[HSE06] ordered Mg0.25Zn0.5Hg0.25Se in Fmm2: density = 5.493 g/cm³, mean distance to the nearest neighbour = 2.515 Å
[PBEsol] Ir3Co2 in Cmmm: density = 18.18 g/cm³, mean distance to the nearest neighbour = 2.451 Å, lattice constant a = 3.895 Å, lattice constant b = 12.34 Å, lattice constant c = 2.640 Å, mean distance from the Ir site to its first shell of neighbours = 2.669 Å
[r2SCAN] Ca2ZnIn2 in C2/m: density = 4.672 g/cm³, mean distance to the nearest neighbour = 2.936 Å, lattice constant a = 11.39 Å, lattice constant b = 4.640 Å, lattice constant c = 11.31 Å, β of the conventional cell = 116.8 °
[r2SCAN] Bi4SnTe4 in C2/m: density = 7.577 g/cm³, mean distance to the nearest neighbour = 3.044 Å, lattice constant a = 14.98 Å, lattice constant b = 4.460 Å, lattice constant c = 11.06 Å, β of the conventional cell = 119.7 ° [experiment: Bi4SnTe4 (trigonal): density = 8.055 g/cm³ (calculated from X-ray lattice parameters)]
[r2SCAN] alpha-Ta2C in P-3m1: density = 14.95 g/cm³, mean distance to the nearest neighbour = 2.192 Å, lattice constant a = 3.114 Å, lattice constant c = 4.945 Å, mean distance from the Ta site to its 3 nearest neighbours = 2.192 Å [experiment: density = 15.1 g/cm³ (298 K), a = 3.103, c = 4.938 Å (experimental value quoted from Bowman)]
[r2SCAN+D3(BJ)] C26H8I2F14N2O4 in P-1: density = 2.356 g/cm³, mean distance to the nearest neighbour = 1.296 Å, lattice constant a = 5.272 Å, mean distance from the I site to its first shell of neighbours = 2.105 Å
[PBEsol] GdCN2F in Cmcm: density = 6.083 g/cm³, mean distance to the nearest neighbour = 1.664 Å, lattice constant a = 3.540 Å, lattice constant b = 8.964 Å, lattice constant c = 7.442 Å, mean distance from the Gd site to its 9 nearest neighbours = 2.517 Å
[PBEsol] In4NP2As in Pm: density = 5.473 g/cm³, mean distance to the nearest neighbour = 2.369 Å, lattice constant a = 6.584 Å, lattice constant b = 4.009 Å, lattice constant c = 7.014 Å, β of the conventional cell = 90.45 °
[r2SCAN] Zn2In2GaGe in P-1, P-1 chemical order, 33% hetero-pairs: density = 6.996 g/cm³, mean distance to the nearest neighbour = 2.678 Å, lattice constant a = 5.394 Å, lattice constant b = 6.359 Å, lattice constant c = 7.635 Å
[r2SCAN] Ag3SbO4 in C2/c: density = 6.706 g/cm³, mean distance to the nearest neighbour = 2.010 Å, lattice constant a = 10.47 Å, lattice constant b = 4.958 Å, lattice constant c = 10.72 Å, β of the conventional cell = 115.0 °
[PBEsol] BaCo3Ni2 in P6/mmm: density = 8.214 g/cm³, mean distance to the nearest neighbour = 2.533 Å, lattice constant a = 5.046 Å, lattice constant c = 3.956 Å, mean distance from the Co site to its 8 nearest neighbours = 2.490 Å
[r2SCAN] Cd4IrAuIn2 in P-6m2: density = 10.69 g/cm³, mean distance to the nearest neighbour = 2.769 Å, lattice constant a = 4.656 Å, mean distance from the Cd site to its 11 nearest neighbours = 3.055 Å